When MnFeCo6 (P4/mmm) is calculated with LDA, the volume is 9.8 Å³/atom.

When InGa3Se3S (P3m1) is calculated with PET-OMAD-S+D3(BJ) (machine-learned potential), the bulk modulus is 38 GPa.

We ran MACE-MPA-0+D3(BJ) (machine-learned potential) on CaMgCd2Cl8 (P2/m) ([010]–[100] shear strain: +2.25%) and found that its energy relative to the unstrained cell is 0.652 meV/atom and its shear stress is 0.382 GPa.

When rock salt PbTe ((110) biaxial strain, ε = -1.5%) is calculated with PBE, the density is 8.027 g/cm³, the mean distance to the nearest neighbour is 3.232 Å, the shortest distance from Te to its first shell of neighbours is 3.232 Å, the longest distance from Te to its first shell of neighbours is 3.274 Å and the strain normal to the (110) plane is 1.027 %. Experiment gives unstrained PbTe (altaite, Fm-3m) a density of 8.2 g/cm³.

When CsScBr2Cl (P4/mmm) (+0.75% biaxial strain in the (110) plane) is calculated with PBEsol, the strain normal to the (110) plane is -0.640 %.

We ran r²SCAN on S (P3221) and found that its elastic constant C33 is 121.0 GPa, its elastic constant C44 is 4.29 GPa, its Poisson's ratio (Hill average) is 0.269, its longitudinal speed of sound in a polycrystal is 3.247 km/s, its transverse speed of sound in a polycrystal is 1.825 km/s and its elastic Debye temperature is 200.6 K. Experiment gives S (Fddd) a Debye temperature of 165 K (for 0 to 10 K). Experiment gives S (amorphous, glassy) a Poisson's ratio of 0.379 (273 K).

When TaMo3CN (Cm) ((001) biaxial strain, ε = +1.5%) is calculated with r²SCAN, the longest distance from C to its first shell of neighbours is 2.178 Å and the strain normal to the (001) plane is -1.644 %.

We ran PBEsol on wurtzite MgO (P63mc) (-0.8% uniaxial strain along [11-20]) (remark: without LO-TO splitting) and found that its highest zone-center phonon frequency is 528 cm-1. Measurements on unstrained MgO (rocksalt, Fm-3m) find a highest zone-centre phonon of 396 cm⁻¹ (single crystal, 300 K, infrared spectroscopic ellipsometry).

When Cd3STe2 (Cm) ((001) biaxial strain, ε = +1.2%) is calculated with r²SCAN, the hole mass (harmonic mean over directions) is 0.236 m_e, the energy relative to the unstrained cell is 1.773 meV/atom and the mean in-plane stress, positive in tension is 0.866 GPa.

When TaAs (I41md) is calculated with SevenNet-l3i5 (machine-learned potential), the volume is 17.7 Å³/atom.

When AgIn2Sn2 (I4/mmm) (uniaxially strained by +1% along [110]) is calculated with PBEsol (remark: doubtful), the energy relative to the unstrained cell is 0.302 meV/atom.

We ran PBEsol on NaBiTi2O6 (P4/mmm) and found that its density is 6.112 g/cm³, its mean distance to the nearest neighbour is 2.075 Å, its lattice constant a is 3.853 Å, its lattice constant c is 7.752 Å and its mean distance from the Bi site to its 12 nearest neighbours is 2.667 Å. Experiment gives Na0.5Bi0.5TiO3 (alloy, rhombohedral perovskite, R3c) a density of 6.01 g/cm³ (ceramic, X-ray density, powder XRD Rietveld).

When RuW7 (Im-3m) (-1.6% uniaxial strain along [111]) is calculated with CHGNet 0.3.0 (machine-learned potential), the energy relative to the unstrained cell is 3.263 meV/atom and the uniaxial stress, positive in tension is -4.179 GPa.

When ZrMo3N4 (Cmmm) is calculated with PET-OMat-S (machine-learned potential), the volume is 10.6 Å³/atom.

We ran PBE on Pb2ZrTiO6 (I4mm) and found that its volume is 14.2 Å³/atom.

When LiAg7 (Fm-3m) is calculated with PBEsol, the formation energy is -0.07 eV/atom.

We ran LDA+SOC on AgAlTe2 (R-3m) and found that its density of states within about 0.2 eV of the Fermi level is 0.403 states/eV per atom and its mean Fermi velocity is 4.655 10⁵ m/s.

When TaVMoSi6 (P2) (+2.4% biaxial strain in the (001) plane) is calculated with PBE, the longest distance from Si to its first shell of neighbours is 3.341 Å and the strain normal to the (001) plane is -1.030 %.

When Sc2GeSiO7 (Cm) is calculated with r²SCAN, the formation energy is -3.13 eV/atom.

When R8 Si (R-3) (at 2.5 GPa) is calculated with PET-OMat-S (machine-learned potential), the volume is 17.7 Å³/atom. When Si (Fd-3m) at ambient pressure is measured, the volume is 20.02 Å³/atom (298 K, diffraction).

When I-AuBr (I41/amd) is calculated with PBE+D3(BJ), the calculated smallest direct gap is 1.743 eV.

We ran PBE+D3(BJ) on HfTaSnS6 (P3m1) and found that its formation energy is -1.09 eV/atom.

We ran PET-OMat-S (machine-learned potential) on Fe7Pt (Cmmm) and found that its formation energy is 0.02 eV/atom.

When RuCoNi2Si8 (P2/m) ((001) biaxial strain, ε = +2.4%) is calculated with PBE, the lattice constant a is 6.914 Å, the lattice constant b is 3.920 Å, the lattice constant c is 6.672 Å, the density is 4.945 g/cm³, the mean distance to the nearest neighbour is 2.356 Å and the shortest distance from Ni to its first shell of neighbours is 2.363 Å.

We ran HSE06@PBE on ZrO2 (P42/nmc) (+2% biaxial strain in the (110) plane) and found that its calculated band gap is 6.03 eV. As measured, unstrained ZrO2 (tetragonal, P42/nmc) has a band gap of 5.8 eV.

We ran MACE-MPA-0 (machine-learned potential) on RhCo (Fd-3m) and found that its volume is 13.0 Å³/atom.

When α-TeO2 (P41212) (-1.2% uniaxial strain along [110]) is calculated with PET-OMAD-S (machine-learned potential), the volume is 14.3 Å³/atom. When unstrained TeO2 (P41212) is measured, the volume is 14.66 Å³/atom (diffraction).

We ran PBEsol on Sc2GaAlO6 (P-6m2) and found that its lowest optical phonon at the zone centre (negative if imaginary) is 125.4 cm⁻¹, its mean electronic relative permittivity is 4.297, its long-wavelength refractive index (mean over directions) is 2.073 and its birefringence (extraordinary less ordinary index) is -0.066.

When NiO2 (Fd-3m) is calculated with LDA, the formation energy is -0.93 eV/atom.

We ran LAK on CuMnTe2 (R-3m) (remark: doubtful: it includes the strain energy of another functional's geometry) and found that its formation energy is -0.16 eV/atom.

We ran SevenNet-0 (machine-learned potential) on erniggliite (Tl2As2SnS6) and found that its volume is 27.0 Å³/atom. In experiments on Tl2As2SnS6 (P-3), the volume is 25.17 Å³/atom (diffraction).

When PNbC2 (P63mc) is calculated with vdW-DF-cx, the density of states within about 0.2 eV of the Fermi level is 0.722 states/eV per atom.